{"compound": "Cu2AuAsTe4", "space_group": "I-42m", "method": "r2SCAN+rVV10", "heat of formation [eV per atom]": 0.00}
{"compound": "CdBeSe2", "space_group": "P-4m2", "method": "r2SCAN+rVV10", "heat of formation [eV per atom]": -0.76}
{"compound": "ErPdSb", "space_group": "F-43m", "method": "r2SCAN meta-GGA", "heat of formation [eV per atom]": -1.25}
{"compound": "ordered Hf1.5Zr0.5C", "space_group": "R-3m", "method": "r2SCAN+rVV10", "heat of formation [eV per atom]": -0.78}
{"compound": "scheelite-type CaZnF4", "method": "r2SCAN meta-GGA", "heat of formation [eV per atom]": -3.41}
{"compound": "MgBe3Si4N8", "space_group": "P1", "system": "no spin", "method": "r2SCAN meta-GGA", "heat of formation [eV per atom]": -1.35}
{"compound": "TiW7", "space_group": "Im-3m", "method": "r2SCAN meta-GGA", "heat of formation [eV per atom]": -0.06}
{"compound": "SnI4 (tin(IV) iodide)", "space_group": "P21/c", "method": "r2SCAN+rVV10", "heat of formation [eV per atom]": -0.40, "lab value": "SnI4 (Pa-3): formation enthalpy = -215.3 kJ/mol (298.15 K)"}
{"compound": "Zr2Se", "space_group": "P63/mmc", "method": "r2SCAN meta-GGA", "heat of formation [eV per atom]": -1.02}
{"compound": "Bi2O2(SO3)", "space_group": "P1", "system": "no spin", "method": "HSE06 hybrid DFT", "heat of formation [eV per atom]": -1.20}
{"compound": "HfSiSe (hafnium silicon selenide)", "space_group": "P4/nmm", "method": "r2SCAN meta-GGA", "heat of formation [eV per atom]": -1.10}
{"compound": "AgTh4Se3", "space_group": "I4/mmm", "method": "r2SCAN+rVV10", "heat of formation [eV per atom]": -1.32}
{"compound": "BaPt3Cu2", "space_group": "P6/mmm", "method": "r2SCAN meta-GGA", "heat of formation [eV per atom]": -0.56}
{"compound": "Fe3Co4Ga", "space_group": "Im-3m", "method": "r2SCAN meta-GGA", "heat of formation [eV per atom]": -0.22}
{"compound": "rock-salt lanthanum antimonide", "system": "no spin", "method": "r2SCAN+rVV10", "heat of formation [eV per atom]": -1.52, "lab value": "LaSb (Fm-3m): formation enthalpy = -1.353 eV/atom (300 K, direct-reaction isoperibol calorimetry)"}
{"compound": "PaSc3", "space_group": "P-6m2", "method": "r2SCAN meta-GGA", "heat of formation [eV per atom]": 0.04}